| formula | symmetry | method | remark | result | expt. |
|---|---|---|---|---|---|
| C10H14N4O3 | P-1 | PBEsol+D3(BJ) | - | computed energy band gap 2.4 eV | - |
| O2Sr | Pnma | DFT (PBEsol) | - | V/N 17 Å^3/atom | O2Sr (I4/mmm): volume = 13.76 Å³/atom (diffraction) |
| Co2Cu3Pt2 | C2/m | hybrid DFT (HSE06) | - | magnetic moment 0.7 μB/atom | - |
| S3SnSr2 | C2/c | optB88-vdW | doubtful | effective mass of electrons 0.40 m₀ | - |
| Al2GaGeLa2 | P-6m2 | TM | - | electronic DOS in a window of about ±0.2 eV centered on the Fermi energy 0.414 states/eV per atom | - |
| Mn3Sb | Cmcm | DFT (r2SCAN) | - | V/N 18 Å^3/atom | - |
| AuCaCuSn2 | P2/c | DFT (r2SCAN) | - | a 4.945 Å; b 8.765 Å; c 11.13 Å; calculated density 7.821 g/cm^3; average nearest-neighbor distance 2.739 Å; angle β between the conventional lattice vectors a and c 108.7 ° | - |
| Ba5LiZn4 | P4/mmm | GAM | - | electronic DOS in a window of about ±0.2 eV centered on the Fermi energy 0.973 states/eV per atom | - |